DFT results

DFT-r2SCAN gives alpha-B6O a volume of 7.3 Å³/atom. As measured, B6O (R-3m) has a volume of 7.37 Å³/atom (diffraction).